tetragonal NiMo in P4/mmm, on the lattice of NiFe; DFT-PBEsol; magnetic moment 0.0 μB per atom
MnCuCd2 in P4/mmm; DFT-PBE; magnetic moment 0.9 μB per atom
CoCu in Cmmm, at 10 GPa; DFT-PBEsol; magnetic moment 0.8 μB per atom
B2 MnZn, -1.6% biaxial strain in the (001) plane; DFT-PBE; magnetic moment 0.0 μB per atom
rhombohedral MnFeO3 in R3c, at 3 GPa; PBE+U; magnetic moment 1.7 μB per atom
MoReTe4 in P-6m2; PBE+D3(BJ); magnetic moment 0.1 μB per atom
cubic K2AgFeF6 in Fm-3m, +2% uniaxial strain along [111]; LDA+U (remark: not the ground state); magnetic moment 0.5 μB per atom
monoclinic LiCrS2 in C2/m, -0.8% biaxial strain in the (001) plane; DFT-r2SCAN; magnetic moment 0.0 μB per atom
orthorhombic CuF2 in Pbca, +1% uniaxial strain along [100]; r2SCAN+rVV10; magnetic moment 0.0 μB per atom
CdI2-type FeBr2 in P-3m1, -2% uniaxial strain along [11-20]; rev-vdW-DF2; magnetic moment 1.3 μB per atom; vs measured: unstrained FeBr2 (P-3m1): saturation moment per atom = 1.416 μB (in a saturating field, 4.2 K, magnetization above the metamagnetic transition at 3.15 T)
Cr4AlS8 in F-43m, on the lattice of Mo4AlS8; BLYP; magnetic moment 0.8 μB per atom
VSe2, sheet; DFT-PBEsol (remark: doubtful); magnetic moment 0.2 μB per atom
Na2KCrF6 in Fm-3m; DFT-PBE; magnetic moment 0.3 μB per atom
hexagonal Co2Cu2InTl in P-6m2; WC; magnetic moment 0.4 μB per atom
tetragonal LaMnAsBi in I4/mmm; vdW-DF-C09; magnetic moment 0.0 μB per atom
hexagonal Co2NiCu in P-6m2; DFT-PBEsol; magnetic moment 1.0 μB per atom
hexagonal close-packed Ni, +3% biaxial strain in the (0001) plane; DFT-PBE; magnetic moment 0.7 μB per atom; vs measured: unstrained Ni (Fm-3m): saturation moment per atom = 0.6 μB (bulk value)
H2NiO2 in P-3m1, -0.75% biaxial strain in the (0001) plane; vdW-DF-C09; magnetic moment 0.4 μB per atom
MoCo2 in Fd-3m; DFT-r2SCAN; magnetic moment 1.3 μB per atom
Co3Au3PdZn in P4mm; DFT-PBEsol; magnetic moment 0.7 μB per atom
L10 CoPt in P4/mmm; DFT-PBEsol; magnetic moment 1.1 μB per atom; vs measured: net moment = 1.2 μB/atom
Heusler MoCo2Si in Fm-3m; AM05; magnetic moment 0.4 μB per atom
rhombohedral MnCl3 in R3; rVV10; magnetic moment 0.2 μB per atom
Ca3VSe4 in Pm-3m; DFT-HSE06; magnetic moment 0.0 μB per atom